DFT results

crystal; symmetry; system; theory; average volume per atom [Å3/atom]; measured
elemental lead; I4₁/amd; -; PET-OMAD-S (machine-learned potential); 31; Pb (Fm-3m): volume = 30.33 Å³/atom (diffraction)
ordered In₀.₅Al₀.₅Sb; P-4m2; -; r2SCAN+D4; 32; -
Ba2ZnN2; I4/mmm; -; PBEsol; 22; volume = 22.51 Å³/atom (diffraction)
NbHfGe₂; P4/mmm; -; optB86b-vdW; 19; -
diamond cubic elemental tin; -; at a pressure of 0.5 GPa; PBE; 36; Sn (Fd-3m) at ambient pressure: volume = 34.19 Å³/atom (diffraction)
K3P; Fm-3m; -; r²SCAN; 31; -
antifluorite disodium selenide; Fm-3m; -; r²SCAN; 26; volume = 26.31 Å³/atom (diffraction)
GaInO₃ II; -; at a pressure of 9 GPa; PBEsol; 11; GaInO3 (P63/mmc) at ambient pressure: volume = 11.42 Å³/atom (diffraction)
B2 AgSc; -; -; PET-OMAD-S (machine-learned potential); 19; volume = 19.86 Å³/atom (diffraction)
3R-calcium digermanide; R-3m; -; PET-OMAD-S (machine-learned potential); 23; -
AgCu₃Br₄; Pm-3m; -; PET-OMAD-S (machine-learned potential); 20; -
LaMg₂; Fd-3m; -; PBE; 28; volume = 28.27 Å³/atom (diffraction)